DFT results

We ran DD-r2SCANH on NdBrF2 [R-3m] (remark: 4f levels left out) and found that its computed band gap is 7.76 eV.
We ran HSE06 hybrid DFT on alpha-Li3BN2 and found that its computed band gap is 4.69 eV.
We ran DD-r2SCANH with spin-orbit coupling on rhombohedral Sr6P3N [R-3c, No. 167] and found that its computed band gap is 0.96 eV.
We ran HSE06 hybrid DFT on orthorhombic Cr3BO6 [Pnma, No. 62] and found that its computed band gap is 4.20 eV.
When RbGeIO6 [P312] is calculated with HSE06 hybrid DFT, the computed band gap is 4.75 eV.
We ran DD-r2SCANH with spin-orbit coupling on hexagonal antiperovskite Ba3SbN and found that its computed band gap is 1.49 eV.
When tetragonal Ga2BiP [I-42d, No. 122] is calculated with HSE06 hybrid DFT, the computed band gap is 0.55 eV.
We ran r2SCAN meta-GGA on hexagonal TiRhZn [P6_3/mmc, No. 194] and found that its computed band gap is 0.00 eV.
We ran HSE06 hybrid DFT on CdBe4Te5 [I-4] and found that its computed band gap is 2.85 eV.
When monoclinic P2Se3 [P2_1/c, No. 14] is calculated with r2SCAN+rVV10, the computed band gap is 1.91 eV.
When CdZnSe2 [P-4m2] is calculated with DD-r2SCANH with spin-orbit coupling, the computed band gap is 2.03 eV. Experiment gives CdZnSe2 (alloy, F-43m) a band gap of 2.1 eV (experimental value quoted from Adachi's 2009 compilation).
We ran r2SCAN+rVV10 on rhombohedral Ge4TeSe3 [R3m, No. 160] and found that its computed band gap is 0.21 eV.
We ran HSE06 hybrid DFT on monoclinic Ag2TeS3 [Cc, No. 9] and found that its computed band gap is 1.95 eV.
We ran HSE06 hybrid DFT on rhombohedral Er2GeS [R-3m, No. 166] (remark: 4f levels left out) and found that its computed band gap is 0.00 eV.
When Ba16Hf7MoO32 [P4/mmm] is calculated with PBE0, the computed band gap is 2.62 eV.
We ran HSE06 with spin-orbit coupling on tetragonal CdSb2 [I4_122, No. 98] and found that its computed band gap is 0.32 eV.
When Bi2Sb2S3 [R-3m] is calculated with HSE06 with spin-orbit coupling, the computed band gap is 0.20 eV.
We ran r2SCAN+rVV10 on AgCuCdSiSe4 [Pc] and found that its computed band gap is 0.76 eV.
We ran HSE06 hybrid DFT on monoclinic Zr2ON2 [C2/m, No. 12] and found that its computed band gap is 2.90 eV.
We ran r2SCAN meta-GGA on orthorhombic Gd11YAl20O48 [F222, No. 22] and found that its computed band gap is 4.80 eV.
We ran HSE06 hybrid DFT on trigonal CaZnSeS [P3m1, No. 156] and found that its computed band gap is 2.60 eV.
When tetragonal ScV2O4 [I4_1/amd, No. 141] is calculated with r2SCAN meta-GGA, the computed band gap is 0.00 eV.
When Fe5Co6Si [Immm] is calculated with r2SCAN meta-GGA, the computed band gap is 0.00 eV.
We ran HSE06 hybrid DFT on triclinic Ca4FeZr4Ge7O28 [P1, No. 1] and found that its computed band gap is 2.19 eV.
We ran HSE06 hybrid DFT on cubic AgIr2S4 [Fd-3m, No. 227] and found that its computed band gap is 0.00 eV.
When monoclinic K2Mg2ZnO4 [C2/c, No. 15] is calculated with HSE06 hybrid DFT, the computed band gap is 4.10 eV.
We ran HSE06 hybrid DFT on CrVO4-type InPO4 (spin-restricted) and found that its computed band gap is 4.48 eV. Experimentally, InPO4 (Cmcm) has a band gap of 3.8 eV.
We ran r2SCAN+U on triclinic Sr16Co7SnTe8O48 [P-1, No. 2] and found that its computed band gap is 0.63 eV.
When monoclinic Bi4HgSe7 [C2/m, No. 12] is calculated with HSE06 hybrid DFT, the computed band gap is 1.05 eV.
We ran HSE06 hybrid DFT on orthorhombic CsSmZnTe3 [Cmcm, No. 63] (remark: 4f levels left out) and found that its computed band gap is 2.11 eV.
We ran HSE06 hybrid DFT on La16InGa15O48 [R-3] and found that its computed band gap is 5.44 eV.
When defect chalcopyrite HgIn2Te4 is calculated with r2SCAN+rVV10, the computed band gap is 0.93 eV. When it is measured, the band gap is 0.86 eV (defect chalcopyrite, 298 K, structure assignment uncertain).